DFT results

| crystal | symmetry | case | theory | volume [Å³/atom] | observed |
|---|---|---|---|---|---|
| TiGe₈As₇Te₂₀ | P1, no. 1 | - | r2SCAN+rVV10 | 27.5 | - |
| Fe₂Rh₅Ge | Pbam, no. 55 | - | r2SCAN | 13.6 | - |
| CdGa₂SnAs₄ | I4̄2m, no. 121 | - | r2SCAN+rVV10 | 25.1 | - |
| Nb6Cr7 | R-3m | - | r2SCAN | 14.8 | - |
| HgIn2O4 | Fd-3m | - | r2SCAN | 14.3 | - |
| Ni₃Si₄ | Pnma, no. 62 | - | r2SCAN | 12.4 | - |
| U₂ScNi₉ | R3m, no. 160 | no spin | r2SCAN | 13.2 | - |
| NaY₄Se₅ | Immm, no. 71 | - | r2SCAN | 24.1 | - |
| rock-salt zirconium monoboride | - | - | r2SCAN | 14.8 | - |
| Sr₂₄NbV₁₅O₆₄ | R3m, no. 160 | - | r2SCAN | 14.2 | - |
| SrInAs | P4/nmm, no. 129 | - | r2SCAN | 30.8 | - |
| Sr₂Ni₂GeN | Immm, no. 71 | - | r2SCAN+rVV10 | 18.9 | - |
| BiAlS₃ | Ama2, no. 40 | - | r2SCAN+rVV10 | 25.7 | - |
| Li₂MnSiS₄ | I4̄, no. 82 | - | r2SCAN | 20.0 | - |
| Cs₂UF₇ | P2₁/c, no. 14 | - | r2SCAN+rVV10 | 20.2 | - |
| Rb₂MgZnF₆ | Fm3̄m, no. 225 | - | r2SCAN | 13.6 | - |
| W2N | I41/amd | - | r2SCAN+rVV10 | 12.0 | - |
| Ba₂Lu₂O₅ | Pbam, no. 55 | - | r2SCAN | 17.1 | - |
| Rb3SbSe3 | P213 | - | r2SCAN+rVV10 | 36.7 | volume = 37.37 Å³/atom (diffraction) |
| CaZnSi₂P₄ | I4̄, no. 82 | - | r2SCAN | 21.1 | - |
| AgZnGaSe3 | Cm | - | r2SCAN+rVV10 | 23.8 | - |
| Cs₂Hf₂O₅ | C2/m, no. 12 | - | r2SCAN | 20.3 | - |
| V₄₇WN₂₄ | Cm, no. 8 | - | r2SCAN | 10.4 | - |
| HfMnB₃ | Cmcm, no. 63 | no spin | r2SCAN | 9.2 | - |